According to r2SCAN+rVV10, SrLiN [P42/mmc, #131] has a density of 3.37 g/cm^3, an energy above the convex hull of competing phases of -16 meV per atom and an atomisation energy per atom of 3.43 eV atom⁻¹.
According to HSE06 hybrid DFT, Cu2MgP2O8 [P21/c, #14] has a calculated min. direct gap of 3.97 eV, a density of 3.58 g/cm^3 and an energy above the convex hull of competing phases of -11 meV per atom.
At the HSE06 hybrid DFT level, Na2Zn2Si2O7 [Ama2] shows a calculated VBM–CBM gap of 5.31 eV.
According to r2SCAN meta-GGA, the (310) surface of Zr3Al2O [P4/mbm] has a γ_surf of 1.43 J/m2.
According to HSE06 with spin-orbit coupling, BiAgP2Se6 [R-3, #148] has a calculated VBM–CBM gap of 1.59 eV. Experimentally, BiAgP2Se6 (R-3) has a band gap of 1.44 eV (single crystal, optical transmission).
At the r2SCAN meta-GGA level, the (201) surface of BaSiP2 [C2/c] (remark: perhaps lowered by a distortion) shows a γ_surf of 0.67 J/m2.
According to GGA-PBEsol, ThGe2 [Cmmm, #65] has an electrical resistivity of a square nanowire 8 nm wide at 300 K of 46.5 μΩ cm.
At the r2SCAN+rVV10 level, Al2Mg2Po5 [P-3m1, #164] shows a density of 6.49 g/cm^3, an energy above the convex hull of competing phases of 42 meV per atom and an atomisation energy per atom of 3.04 eV atom⁻¹.
At the HSE06 hybrid DFT level, Ta2Ba4O9 [P321, #150] shows a total magnetic moment per atom of 0.00 Bohr magnetons per atom.
According to HSE06 hybrid DFT, La2Sn2O7 [Fd-3m] has a V/N of 13.9 Å^3/atom.
At the r2SCAN's bands fitted to HSE06's (with spin-orbit coupling) level, BaTe3 [P-421m, #113] shows an Eg used (HSE06+SOC) of 1.38 eV.
According to r2SCAN+rVV10, IrBa2Li [R3m, #160] has a density of 5.68 g/cm^3, an energy above the convex hull of competing phases of 81 meV per atom, an atomisation energy per atom of 3.53 eV atom⁻¹ and a DOS at EF of 0.39 per eV per atom.
At the G₀W₀@r2SCAN level, KPb4S5 [I4/m] shows a quasiparticle band narrowing at the Fermi energy (G₀W₀ on top of r²SCAN) of -2 %, an occupied quasiparticle bandwidth from one-shot GW on r2SCAN of 4.56 eV and a G0W0 quasiparticle weight at the Fermi level (r2SCAN starting point) of 0.669.
At the r2SCAN's bands fitted to HSE06's (with spin-orbit coupling) level, MgBeGe2As4 [I-4] shows an Eg used (HSE06+SOC) of 1.16 eV.
At the r2SCAN meta-GGA level, NiAs-type BiPt shows a V/N of 23.0 Å^3/atom. Experiment gives BiPt (P63/mmc) a volume of 22.13 Å³/atom (diffraction).
According to r2SCAN+rVV10, ZnHf2N [Cmcm, #63] has a shear modulus of 110 GPa and a Young's modulus E of 272 GPa.
According to r2SCAN+rVV10, from the Fermi surface, Nb3Si2 [P4/mbm, #127] has an average plasma frequency of 4.04 eV.
At the r2SCAN meta-GGA level, Ga7Pb2 [P-31m] shows a density of 7.41 g/cm^3, an energy above the convex hull of competing phases of 161 meV per atom, an atomisation energy per atom of 2.67 eV atom⁻¹ and a DOS at EF of 0.37 per eV per atom.
At the r2SCAN meta-GGA level, the (010) surface of LiCaP [Pnma] shows a γ_surf of 0.90 J/m2.
At the r2SCAN meta-GGA level, Ho2Ge2O7 [Fd-3m] (remark: 4f levels left out) shows a calculated min. direct gap of 4.36 eV.
According to r2SCAN meta-GGA, Ni3P3O11 [P21/c, #14] has a shear modulus of 46 GPa and a Young's modulus E of 113 GPa.
At the r2SCAN meta-GGA level, AgHg2AlTe4 [I-42m] shows a density of 6.59 g/cm^3, an energy above the convex hull of competing phases of 2 meV per atom and an atomisation energy per atom of 2.37 eV atom⁻¹.
At the HSE06 hybrid DFT level, TiSc2O5 [Cmcm, #63] shows a total magnetic moment per atom of 0.00 Bohr magnetons per atom.
At the r2SCAN+rVV10 level, In4Te2Se3 [C2/m, #12] shows a bulk modulus K of 50 GPa.
According to r2SCAN meta-GGA, Ti4CO [I41md, #109] has a formation energy per atom of -1.38 eV atom⁻¹.
According to r2SCAN, with a whole hole, CuS2Br6 [P-1, #2] has an absorption cross-section at the first S K-edge peak with a full core hole of 0.562 Mb, a photon energy of the first S K-edge NEXAFS peak (FCH) of 2471.59 eV, an energy of the first inflection in the sulfur K-edge XANES in the full core-hole (FCH) approximation of 2471.1 eV and an energy of the strongest S K-edge peak (full core hole) of 2471.6 eV.
At the r2SCAN meta-GGA level, spinel Sc2MgS4 shows a V/N of 21.6 Å^3/atom. When it is measured, the volume is 21.43 Å³/atom (diffraction).
According to r2SCAN meta-GGA, the (110) face of wurtz-stannite MnCu2SiS4 has a γ_surf of 0.37 J/m2.
According to r2SCAN meta-GGA, L12 Ni3Ge [Pm-3m, #221] has a total magnetic moment per atom of 0.00 Bohr magnetons per atom.
At the r2SCAN's bands fitted to HSE06's (with spin-orbit coupling) level, Ga2Sr3P4 [C2/c, #15] (temperature: 600, bands: hse06, carriers: electrons, doping: 19) shows an Eg used (HSE06+SOC) of 1.77 eV.
According to r2SCAN meta-GGA, Ba3B2N4 [P212121, #19] has a bulk modulus K of 59 GPa.
At the r2SCANh level, CsAg3Se2 [C2/m] shows a V/N of 26.5 Å^3/atom. As measured, it has a volume of 26.02 Å³/atom (diffraction).